Computed values

Within DFT (r2SCAN), HfIr2VO8 (C222) is found to have a volume of 12.2 Å³/atom.
Within r²SCAN+D3(BJ), cubic Xe (xenon) (Fm-3m) (initial structure: fcc) is found to have a volume of 61.2 Å³/atom.
Within DFT (r2SCAN), orthorhombic ZnHgSe2 (Pmc2_1) is found to have a volume of 26.0 Å³/atom.
TiAl3-type Pt3V (under biaxial strain of +1.5% in the (100) plane) was studied in MEAM (force field), where its volume equals 14.7 Å³/atom. Experiment gives unstrained Pt3V (I4/mmm) a volume of 14.36 Å³/atom (diffraction).